| formula | symmetry | case | measured | theory | volume per atom [A^3/atom] |
|---|---|---|---|---|---|
| CoCu | C2/m | R-3m configuration | - | PBE | 11.5 |
| ruarsite (RuAsS) | P21/c | - | - | SevenNet-l3i5 (machine-learned potential) | 16.6 |
| MgAs2O6 | P42/mnm | - | - | PBE | 10.2 |
| magnesium oxide | F-43m | - | MgO (Fm-3m): volume 9.31 Å³/atom (296 K, diffraction) | LDA | 11.6 |